Computed values

half-Heusler PdYSb (F-43m, #216) / TM / volume 23 Å³/atom
ZnNb2Hf2 (I4/mmm, #139) / optB86b-vdW / volume 19 Å³/atom
Al5P2Sb3 (I-4m2, #119) / PBEsol / hole mass (harmonic mean over directions) 0.225 m_e / shear modulus (Hill average) 33.87 GPa / Young's modulus (Hill average) 86.43 GPa / elastic constant C11 117.4 GPa / elastic constant C12 28.22 GPa
Mo3S5Se (R3, #146) / rVV10 / lowest optical phonon at the zone centre (negative if imaginary) 74.92 cm⁻¹
MgCdZr2Zn2 (Imma) / SevenNet-l3i5 (machine-learned potential) (remark: doubtful: it relaxed to a cell whose proportions differ from the given one's by over 8%) / formation energy -0.1 eV/atom
SiCl2 (Pnma, #62) / SCAN+rVV10 / volume 27 Å³/atom [measured: SiCl2 (C2/c): volume 30.35 Å³/atom (293 K, diffraction)]
WRu2Ni (I4/mmm) / HISS / volume 13 Å³/atom
CuGaSiO4 (Imma) / PBEsol / bulk modulus 160 GPa